First-principles data

LiSrAs (Pnma) was studied in r2SCAN+rVV10, averaged at 300 K, where its mean hole effective mass mh* equals 0.48 mₑ.
LiYSe2 (R-3m) was studied in r2SCAN+rVV10, where its V/N equals 23 Å3/atom.
Na3AsS3 (P213) was studied in r²SCAN, where its V/N equals 22 Å3/atom. As measured, Na3AsS3 (P213) has a volume of 22.45 Å³/atom (diffraction).
Within r2SCAN+rVV10, TlBiF4 (P21/m) is found to have a volumetric mass density of 8.53 g/cm³, a decomposition energy (negative if stable) of -14 meV atom⁻¹ and a cohesive energy of the solid of 3.84 eV per atom.
Within r²SCAN, Li3TlCl6 (C2/m) is found to have a ΔHf of -1.6 eV per atom.
HfBe2 (Fd-3m) was studied in r²SCAN, where its site magnetic moment (max.) equals 0.50 μ_B, its μ_0M_s equals 0.31 T, its Fermi-level spin polarization magnitude equals 11 % and its E(lowest non-FM order) − E(FM) equals 15 meV per magnetic atom.
HfAl6 (Cmmm) was studied in r²SCAN, where its electrical resistivity at 300 K equals 10 uOhm cm.
Within r2SCAN, of the electrons alone, at long wavelengths, Ca8Si19O40F12 (P1) is found to have a real part of the refractive index of 1.505 and an optical birefringence of 0.010.
Within G0W0 with spin-orbit coupling, BaPb2S3 (C2/m) is found to have a theoretical band-gap energy of 1.7 eV.
Within the Bethe-Salpeter equation (on r2SCAN's bands), SnClF (Pnma) is found to have a BSE binding energy of the lowest singlet exciton of 0.442 eV, a splitting between the lowest singlet and the lowest bright exciton of 0.000 meV, a total oscillator strength f_tot of the first bright exciton of 0.49 per nm³, a first bright exciton's oscillator strength in its most strongly absorbed polarisation of 1.5 per nm³ and an E(S1) − E(T1) of 583.3 meV.
B2 CsF was studied in r²SCAN, where its magnetic moment equals 0.0 μ_B/atom.
SrP3 (C2/m) was studied in r²SCAN, where its ΔHf equals -0.8 eV per atom.
Dy2Tl5In (I4/mmm) was studied in r²SCAN, where its ΔHf equals -0.3 eV per atom.
La4Ge3 (I-43d) was studied in a learned potential, at 300 K with vibrations, on a structure that the potential relaxed and DFT didn't, where its vibrationally corrected equilibrium volume at 300 K (machine learning interatomic potential) equals 29.25 Å3/atom.
beta-MnO2 was studied in a learned potential, Reuss's bound at 300 K, on a structure that the potential relaxed and DFT didn't, where its bulk modulus in the Reuss approximation at 300 K computed with a machine-learned force field equals 230.4 GPa. In the lab, MnO2 (P42/mnm) shows a bulk modulus of 260 GPa (pyrolusite, isothermal).
Within HSE06, GaAlSb2 (P3m1) is found to have a theoretical direct gap Eg^dir of 0.86 eV.
Within PBEsol, Na2GeS3 (Cmc21) is found to have a ΔHf of -0.8 eV per atom.
Within r²SCAN, reidite-type HfSiO4 is found to have a V/N of 10 Å3/atom. Experiment gives HfSiO4 (I41/amd) a volume of 10.73 Å³/atom (diffraction).
Within r2SCAN, of the electrons alone, at long wavelengths, La2O3 (Cmc21) is found to have a real part of the refractive index of 2.105 and an optical birefringence of 0.023. As measured, La2O3 (P-3m1) has a refractive index of 2.03 (at 589 nm).
Within r²SCAN, alpha-Mg2P2O7 (P21/c) is found to have a V/N of 11 Å3/atom. When Mg2P2O7 (P21/c) is measured, the volume is 10.82 Å³/atom (296 K, diffraction).
Ti2Be2AlGe (P-6m2) was studied in r²SCAN, where its V/N equals 13 Å3/atom.
Within r2SCAN+D4, LiNb3I8 (P3m1) is found to have a volumetric mass density of 5.61 g/cm³ and a decomposition energy (negative if stable) of 28 meV atom⁻¹.
Within r2SCAN+rVV10, SrLa3SnSe3 (Pm-3m) is found to have a V/N of 31 Å3/atom.
LiB3 (I4/mcm) was studied in DD-r2SCANH, where its lowest direct band-to-band transition energy minus band gap in DD-r2SCANH equals 0.00 eV.